{"compound": "TiMnRhGe", "space_group": "F-43m", "method": "DFT (PBEsol)", "compression modulus [GPa]": 228}
{"compound": "CuZnIn", "space_group": "No. 216", "method": "PET-OMAD-S (machine-learned potential)", "compression modulus [GPa]": 79}
{"compound": "aluminium monoxycarbide", "space_group": "No. 115", "method": "MACE-MPA-0 (machine-learned potential)", "compression modulus [GPa]": 174}
{"compound": "Sc5InN6", "space_group": "No. 164", "method": "DFT (PBEsol)", "compression modulus [GPa]": 208}
{"compound": "Y4GaAs5", "space_group": "No. 44", "method": "DFT (PBEsol)", "compression modulus [GPa]": 43}
{"compound": "CsCd2", "space_group": "No. 74", "method": "DFT (PBEsol)", "compression modulus [GPa]": 15}
{"compound": "Ag2SiSe3", "space_group": "No. 36", "method": "DFT (PBEsol)", "compression modulus [GPa]": 54}
{"compound": "NaLi3Cl4", "space_group": "No. 44", "method": "DFT (PBEsol)", "compression modulus [GPa]": 25}
{"compound": "Ca4AsSbO", "space_group": "No. 107", "method": "DFT (PBEsol)", "compression modulus [GPa]": 54}
{"compound": "Na2Al2OSe3", "space_group": "No. 5", "method": "DFT (PBEsol)", "compression modulus [GPa]": 34}
{"compound": "chalcopyrite silver indium ditelluride", "method": "PET-OMAD-S (machine-learned potential)", "compression modulus [GPa]": 40, "measured": "bulk modulus 34.01 GPa (powder)"}
{"compound": "Hf3ZrV2N6", "space_group": "No. 187", "method": "MACE-MPA-0 (machine-learned potential)", "compression modulus [GPa]": 234}